{"compound": "CuSnF5", "space_group": "C2/c", "method": "DFT (r2SCAN)", "computed least direct gap [eV]": 0.12, "computed band gap with spin-orbit coupling [eV]": 0.09}
{"compound": "dichromium trisulfide", "space_group": "P-3, trigonal", "method": "hybrid DFT (HSE06)", "computed least direct gap [eV]": 1.38, "experimental value": "Cr2S3 (R-3): band gap 0.98 eV (powder, UV-Vis absorption)"}
{"compound": "C12H12CdI2N2", "space_group": "C2/c, monoclinic", "method": "hybrid DFT (HSE06)", "computed least direct gap [eV]": 3.28, "computed band gap with spin-orbit coupling [eV]": 3.00, "computed least direct gap with spin-orbit coupling [eV]": 3.06}
{"compound": "InGa2CrSe6", "space_group": "C2/c", "method": "DFT (r2SCAN)", "computed least direct gap [eV]": 0.71}